compound & symmetry & functional & volume [Å³/atom] & experimental value \\
\hline
ordered TlIn$_{0.5}$Ga$_{0.5}$Te$_2$ & I$\bar{4}$2m, #121 & r2SCAN+rVV10 & 31.9 & - \\
DyY$_3$S$_6$ & P2$_1$/m, #11 & r2SCAN+rVV10 & 21.3 & - \\
Ta$_2$FeAl$_3$ & P6$_3$/mmc, #194 & r2SCAN meta-GGA & 14.8 & - \\
Ni2GaSi & P-6m2 & r2SCAN meta-GGA & 13.2 & - \\
Sr$_2$MgTaO$_5$F & Cm, #8 & r2SCAN meta-GGA & 12.8 & - \\
NaHf$_6$N$_7$ & P$\bar{3}$m1, #164 & r2SCAN+rVV10 & 12.0 & - \\
CaAg$_3$Ti$_4$O$_{12}$ & Im$\bar{3}$, #204 & r2SCAN meta-GGA & 10.9 & - \\
BeSi$_4$O$_9$ & C2, #5 & r2SCAN meta-GGA & 11.9 & - \\
Cu$_6$PtO$_8$ & P$\bar{1}$, #2 & r2SCAN+U & 10.7 & - \\
MnGa$_{14}$SnAs$_{16}$ & I$\bar{4}$2m, #121 & r2SCAN meta-GGA & 23.2 & - \\
tsumgallite (GaO(OH)) & - & HSE06+D3 & 8.0 & volume = 8.19 Å³/atom (diffraction) \\
Nb$_6$AsS$_7$ & P$\bar{6}$, #174 & r2SCAN meta-GGA & 19.9 & - \\
BaThW$_4$Si$_4$C$_2$ & P4/mmm, #123 & r2SCAN meta-GGA & 16.8 & - \\
2H-TaSe2 & P63/mmc & r2SCAN+D4 & 22.6 & volume = 21.58 Å³/atom (diffraction) \\
LaB$_9$ & P$\bar{3}$m1, #164 & r2SCAN+rVV10 & 10.7 & - \\
Y$_3$Cu$_2$Ga & P$\bar{3}$m1, #164 & r2SCAN meta-GGA & 21.6 & - \\